First-principles data

Formula; Space group; Case; Functional; Remark; Result; observed
Pd2CuAuZn; Cmcm; -; DFT-PBEsol; -; bulk modulus 175 GPa; -
SnS2; Fd-3m; at 2 GPa; DFT-r2SCAN; -; calculated smallest direct gap 1.579 eV; SnS2 (CdI2 type (C6), P-3m1) at ambient pressure: smallest direct gap 2.88 eV (direct transition, optical absorption)
Sr4In5La; P4/mmm; -; optB88-vdW; doubtful: it includes the strain energy of another functional's geometry; formation energy -0.51 eV/atom; -
Mn3Ni; P-4m2; constrained to the Mn3Rh lattice; BEEF-vdW; -; calculated band gap 0.00 eV; -
RuPtAl; Cmcm; -; MACE-MPA-0 (machine-learned potential); -; lowest optical phonon at the zone centre (negative if imaginary) 54.27 cm⁻¹; -
HfTi3Sn2; P3m1; -; DFT-r2SCAN; -; formation energy -0.34 eV/atom; -
Cu9In2Ge; P4/mmm; biaxially strained by -1% in the (110) plane; PET-OMAD-S (machine-learned potential); -; volume 13.0 Å³/atom; -
TaVIr2; P4/mmm; P4/mmm-ordered, unlike-pair fraction 0%; v2-sregTM; -; density of states within about 0.4 eV of the Fermi level 0.867 states/eV per atom; -
Ca2TeF2; P-3m1; -; DFT (LDA); doubtful; static dielectric constant 10.7; -
Pd7Cd; Fm-3m; -; DFT-HSE06; doubtful; density of states within about 0.2 eV of the Fermi level 1.114 states/eV per atom; -
Sn3Ti2SSe9; P3m1; constrained to the Sn3Zr2SSe9 lattice; TM; -; calculated smallest direct gap 0.349 eV; -
TiS2; P63/mmc; -; HSE06+D3(BJ); doubtful: it includes the strain energy of another functional's geometry; formation energy -1.39 eV/atom; TiS2 (P-3m1): formation enthalpy -426.9 kJ/mol, or -1.475 eV/atom (powder, combustion calorimetry)
SC16 GaAs; -; ε_[110] = +2%, uniaxial; DFT-HSE06; -; "energy relative to the unstrained cell 3.077 meV/atom; uniaxial stress, positive in tension 2.319 GPa"; -
YCo2As2; I4/mmm; -; WC; -; volume 15.4 Å³/atom; -
W2S3Te; -; sheet; DFT-HSE06; doubtful; electron affinity 4.07 eV; -
Mg2Cd2S2TeSe; Pm; -; DFT (LDA); -; calculated smallest direct gap 1.109 eV; -
PbHgTe2; C2/m; ordered variant in R-3m; DFT-HSE06; -; calculated band gap 0.00 eV; -
YGe; P63/mmc; started as NiAs type; DFT-HSE06; -; calculated band gap 0.00 eV; YGe (Cmcm): band gap 0 eV (metallic, no gap)
KBiSn2O6; R3; constrained to the KBiTi2O6 lattice; DFT-PBEsol; -; calculated smallest direct gap 3.421 eV; -
Li2HgGeS3Se; P1; P1-ordered, unlike-pair fraction 67%; DFT-HSE06; -; energy relative to the Cm order 2.830 meV/atom; -
Cs2TlCl5; I4mm; -; DFT (LDA); -; volume 32.0 Å³/atom; Cs2TlCl5 (Pnma): volume 32.49 Å³/atom (diffraction)
Cd2Hg3S2Se3; Cm; -3.6% biaxial strain in the (100) plane; B1WC; -; calculated smallest direct gap 0.458 eV; -
Ba2NiPtRu2Ge4; P-4m2; +2.25% biaxial strain in the (001) plane; DFT-PBEsol; -; calculated band gap 0.00 eV; -
HfZrB; P21/m; P21/m-ordered, unlike-pair fraction 54%; DFT-r2SCAN; -; "density 9.374 g/cm³; mean distance to the nearest neighbour 2.482 Å; lattice constant a 5.520 Å; lattice constant b 3.181 Å; lattice constant c 11.47 Å; β of the conventional cell 99.16 °"; -
Zn3SnHg2S6; P1; ε_[100] = -2.4%, uniaxial; PET-OMAD-S (machine-learned potential); -; volume 22.9 Å³/atom; -
NaTbO2; R-3m; -; DFT-r2SCAN; -; calculated band gap 1.30 eV; -
TiRuCoCu; Pmmm; -; DFT-PBEsol; -; volume 12.4 Å³/atom; -
RbFeF6; R-3; -; DFT-PBEsol; without LO-TO splitting; highest zone-center phonon 671 cm-1; -
1T-SnSe2; -; biaxially strained by +0.75% in the (10-10) plane; CHGNet 0.3.0+D3(BJ) (machine-learned potential); -; "energy relative to the unstrained cell 0.081 meV/atom; mean in-plane stress, positive in tension 0.092 GPa"; -
C6HF5O; Cc; uniaxial strain ∥ [100]: -3%, transverse dimensions constant; DFT (LDA); doubtful; hole mass (harmonic mean over directions) 5.945 m_e; -
Ge4SnO5; I4; -; MACE-MPA-0 (machine-learned potential); without LO-TO splitting; highest zone-center phonon 464 cm-1; -
Cd3Hg2ZnTe6; Cm; -; DFT-r2SCAN; -; volume 34.2 Å³/atom; -